How well do first-principles methods describe C6H12N2O8S3Zn (P21)?

Volume. Calculations give 9.75 Å³/atom with r²SCAN+rVV10. Experiment gives 10.40 Å³/atom (291 K, diffraction).